Calculated properties

We ran DD-r²SCANH with spin-orbit coupling on ordered PbZr₀.₅Ti₀.₅O₃ (space group P4mm, tetragonal) and found that its computed band gap is 3.69 eV.
We ran hybrid DFT (HSE06) on Mg3Nb4O12F2 (space group R-3m) and found that its computed band gap is 4.01 eV.
We ran hybrid DFT (HSE06) on Hf14ZrReO32 (space group P1) and found that its computed band gap is 1.98 eV.
We ran an optimally tuned hybrid with spin-orbit coupling on BiAl₂P (space group I-42d, tetragonal) and found that its computed band gap is 1.31 eV.
When Ba₂OTe (space group P4/nmm, tetragonal) is calculated with hybrid DFT (HSE06), the computed band gap is 2.61 eV. When Ba2OTe (P4/nmm) is measured, the optical gap is 2.93 eV (for light polarised perpendicular to c, at an unstated temperature, by optical absorption, on a thin flake of a single crystal).
We ran DFT (r2SCAN) on Be₂CuIr (space group Fm-3m, cubic) and found that its computed band gap is 0.00 eV.
We ran hybrid DFT (HSE06) on olivine lithium magnesium orthophosphate and found that its computed band gap is 7.60 eV.
When Al₂Ca₅Sb₆ (space group Pbam, orthorhombic) is calculated with hybrid DFT (HSE06), the computed band gap is 0.64 eV. In experiments on it, the band gap is 0.5 eV.
When IrFe₅Si₂ (space group P-4m2, tetragonal) is calculated with DFT (r2SCAN), the computed band gap is 0.00 eV.
When hexagonal dilithium peroxide (space group P6₃/mmc, hexagonal) is calculated with hybrid DFT (HSE06), the computed band gap is 4.69 eV. As measured, it has an optical gap of 3.0 eV (powder, 295 K, UV/Vis diffuse reflectance).
We ran hybrid DFT (HSE06) on K2Mo2O7 (space group P-1) and found that its computed band gap is 5.06 eV.
When Mo₄SrO₁₂ (space group Im-3m, cubic) is calculated with r²SCAN+U, the computed band gap is 0.00 eV.
We ran hybrid DFT (HSE06) on Zn₂Cd₂KP₃ (space group R-3m, rhombohedral) and found that its computed band gap is 0.24 eV.
When Ti₂La₂SiO₉ (space group P2₁/c, monoclinic) is calculated with hybrid DFT (HSE06), the computed band gap is 5.07 eV.
We ran hybrid DFT (HSE06) on rock-salt rubidium bromide and found that its computed band gap is 5.53 eV. As measured, it has a band gap of 7.4 eV (rocksalt).
When HfAg₂Ba₂Se₅ (space group C2/m, monoclinic) is calculated with an optimally tuned hybrid with spin-orbit coupling, the computed band gap is 1.25 eV.
We ran GW (G0W0 from r²SCAN) on wurtzite zinc(II) sulfide (start: r²SCAN) and found that its computed band gap is 3.77 eV. As measured, it has a band gap of 3.91 eV (2H, 2 K, gap at Gamma).
When B2 MgY (treated as non-magnetic) is calculated with DFT (r2SCAN), the computed band gap is 0.00 eV.
When sodium orthotitanate (space group P-1, triclinic) is calculated with hybrid DFT (HSE06), the computed band gap is 4.92 eV.
When gallium orthoniobate (space group C2/m, monoclinic) is calculated with DD-RSH-CAM with spin-orbit coupling, the computed band gap is 6.49 eV.
When silver diphosphide (space group P2₁/c, monoclinic) is calculated with hybrid DFT (HSE06), the computed band gap is 1.23 eV.
When Bi₅SrO₉ (space group P1, triclinic) is calculated with hybrid DFT (HSE06), the computed band gap is 1.57 eV.
When PbLiF₃ (space group R3c, rhombohedral) is calculated with hybrid DFT (HSE06), the computed band gap is 5.67 eV.
We ran DFT (r2SCAN) on LaSBr (space group Pbca) and found that its computed band gap is 3.05 eV.